Calculations on Br_Te (site 2 of 2) in ZnCd₅S₄Te₂ [P3m1, no. 156] (1 in 8) with DFT (r2SCAN) yield a cell parameter a of 4.252 Å, a lattice parameter c of 21.06 Å, a mean distance between the dopant and its 4 nearest neighbours of 2.913 Å and a relative change in volume per atom of 0.133 %. With r²SCAN+D3(BJ), we obtain for TaS₂ [Cm, no. 8] a cell parameter a of 5.787 Å, a cell parameter along the b axis of 3.342 Å, a lattice parameter c of 12.08 Å, a ρ of 7.057 g cm⁻³, an average nearest-neighbor distance ⟨d_NN⟩ of 2.464 Å and an average distance between S and its 3 nearest neighbours of 2.465 Å. As measured, TaS2 (hexagonal) has a density of 6.86 g/cm³ (298 K). Calculations on Ge_Al in AlInZnTe₄ [I4̄, no. 82] (1 in 5) with hybrid DFT (HSE06) yield a cell parameter a of 6.203 Å, a lattice parameter c of 12.04 Å, a mean distance between the dopant and its 4 nearest neighbours of 2.752 Å and a relative change in volume per atom of 0.425 %. With r²SCAN+D3(BJ), we obtain for Bi_Se (site 2 of 3) in ordered HfSe₁.₅Te₀.₅ [Pm, no. 6] (1 in 12) a cell parameter a of 6.520 Å, a cell parameter along the b axis of 3.813 Å, a lattice parameter c of 6.537 Å, a mean distance between the dopant and its 3 nearest neighbours of 3.016 Å and a relative change in volume per atom of 0.814 %. Calculations on Ga_Sn in ordered Sn₀.₂₅Ge₀.₇₅ [I4̄2d, no. 122] (1 in 8) with DFT (r2SCAN) yield a cell parameter a of 5.880 Å, a lattice parameter c of 11.71 Å, a mean distance between the dopant and its 4 nearest neighbours of 2.481 Å and a relative change in volume per atom of -1.462 %. Calculations on Sc₁₀Sb₃Te₃ [P6̄2m, no. 189] with DFT (r2SCAN) yield a cell parameter a of 8.486 Å and a lattice parameter c of 5.844 Å. With hybrid DFT (HSE06), we obtain for RuSr₂H₆ [Fm3̄m, no. 225] a cell parameter a of 7.580 Å, a ρ of 4.307 g cm⁻³, an average nearest-neighbor distance ⟨d_NN⟩ of 1.931 Å and a minimum interatomic distance of 1.716 Å. When RuSr2H6 (Fm-3m) is measured, a = 7.6 Å (diffraction) and the density is 4.25 g/cm³ (fluorite-type metal lattice). With DFT (r2SCAN), we obtain for CrZnPO₅ [P1̄, no. 2] a cell parameter a of 5.366 Å, a cell parameter along the b axis of 5.366 Å and a lattice parameter c of 7.107 Å. Calculations on Hf substituting for Nb (site 3 of 6) in Nb2AsP [Cm] (8.33% Hf) with DFT (r2SCAN) yield a cell parameter a of 12.15 Å, a cell parameter along the b axis of 3.400 Å, a lattice parameter c of 10.23 Å, a mean distance between the dopant and its 6 nearest neighbours of 2.632 Å and a relative change in volume per atom of 0.978 %. With DFT (r2SCAN), we obtain for AuPt₂ [P3̄m1, no. 164] a cell parameter a of 2.803 Å, a lattice parameter c of 7.036 Å, a ρ of 20.36 g cm⁻³, an average nearest-neighbor distance ⟨d_NN⟩ of 2.803 Å and a minimum interatomic distance of 2.803 Å. With hybrid DFT (HSE06), we obtain for YNa₂KCl₆ [R3, no. 146] a cell parameter a of 7.153 Å, a lattice parameter c of 19.51 Å, a ρ of 2.228 g cm⁻³, an average nearest-neighbor distance ⟨d_NN⟩ of 2.718 Å and an average distance between Cl and its 4 nearest neighbours of 2.880 Å. With DFT (PBEsol), we obtain for SrAgBi [P63mc] a cell parameter a of 4.891 Å, a lattice parameter c of 8.150 Å, a ρ of 7.955 g cm⁻³, an average nearest-neighbor distance ⟨d_NN⟩ of 3.018 Å and a minimum interatomic distance of 2.888 Å.